Calculated properties

Compound  Symmetry  Case  Functional  Volume [Å³/atom]  lab value
demicheleite-(Br) (BiSBr)  -  uniaxial [010] strain of +0.75%  PBE+D3(BJ)  27  unstrained BiSBr (Pnma): volume = 26.00 Å³/atom (diffraction)
Cd2Bi  P63/mmc  -  PBEsol  25  -
Te2MoO9  P4/mmm  at 5 GPa  MACE-MPA-0 (machine-learned potential)  14  -
InNaO  P4/mmm  -  PW91  18  -